HSE06 hybrid DFT gives PbSn2S3 (P-3m1, trigonal) (-1.5% uniaxial strain along [1-100]) a calculated bandgap energy of 0.00 eV.
HSE06 hybrid DFT gives Li7In (P-1, triclinic) a calculated bandgap energy of 0.00 eV.
HSE03 gives cubic palladium diselenide (at 6 GPa) a calculated bandgap energy of 0.00 eV. Experimentally, PdSe2 (layered pentagonal, Pbca) at ambient pressure has a band gap of 0.5 eV (optical transmission and reflection).
MS1 gives Y6AgIn5 (Cmmm, orthorhombic) a calculated bandgap energy of 0.00 eV.
GLLB-SC predicts that alpha-plumbous oxide (-1% uniaxial strain along [100]) has a calculated bandgap energy of 2.53 eV. In experiments on unstrained PbO (litharge (α, tetragonal), P4/nmm), the band gap is 1.9 eV.
DFT (PBEsol) gives Mn2Au3 (I4/mmm, tetragonal) a calculated bandgap energy of 0.00 eV.
HSE06+D3 predicts that C7H6P2 (P2_1, monoclinic) has a calculated bandgap energy of 3.06 eV.
r2SCAN meta-GGA gives CV2 (P-3m1, trigonal) (+1% biaxial strain in the (11-20) plane) a calculated bandgap energy of 0.00 eV. In experiments on unstrained VC0.5 (alloy, orthorhombic, Pbcn), the band gap is 0 eV (a metal, no gap).